Calculated properties

Formula  Symmetry  Case  Functional  Result  experiment
BaNiO3  P63mc  +0.75% biaxial strain in the (0001) plane  PBEsol  strain along the (0001) plane normal -0.208 %  -
AgNCO  P2₁/m, monoclinic  P = 3 GPa  PBEsol+D3(BJ)  atomic volume 12.1 Å³ per atom  AgNCO (P21/m) at ambient pressure: volume 14.89 Å³/atom (diffraction)
CuMo₂Ti₃  P4/mmm, tetragonal  -  PET-OMat-S (machine-learned potential)  elastic stiffness constant C11 200.3 GPa; elastic stiffness constant C12 132.3 GPa; elastic stiffness constant C13 103.8 GPa; elastic stiffness constant C33 209.8 GPa; elastic stiffness constant C44 -0.13 GPa  -
WV₄Ti  F4̄3m, cubic  -  HSE06  N(E) within ~0.2 eV of EF 1.290 states/eV per atom  -